3R-MoSe2 [R3m, no. 160], +1% (0001) biaxial strain
functional: PBE0@PBE
computed energy gap: 1.89 eV
experiment: MoSe2 (R3m): optical gap = 1.54 eV (nanostructure, 1 layer, photoluminescence)

SnSi3Ge4 [Cm, no. 8], +0.75% (100) biaxial strain
functional: GFN1-xTB (tight binding)
computed energy gap: 0.00 eV

MoCrO6 [Amm2, no. 38]
functional: DFT-HSE06
computed energy gap: 2.84 eV

Li2LuCl5 [I4/m, no. 87], [110] axis strained uniaxially by -2.25%
functional: HSE06@PBE
computed energy gap: 6.33 eV

Pt8Ge3Si5 [Pm], +1% biaxial strain in the (001) plane, other dimensions held
functional: DFT-PBE
computed energy gap: 0.00 eV

NbW3S3Se5 [Pm, no. 6]
functional: DFT (LDA)
computed energy gap: 0.00 eV

SbAuNAs [R3m, no. 160], pressurized to 3 GPa
functional: DFT-PBEsol
computed energy gap: 0.00 eV

β-quartz SiO2
functional: GW (G₀W₀@PBE)
computed energy gap: 8.71 eV
experiment: SiO2 (amorphous, fused silica): band gap = 9.0 eV (298 K)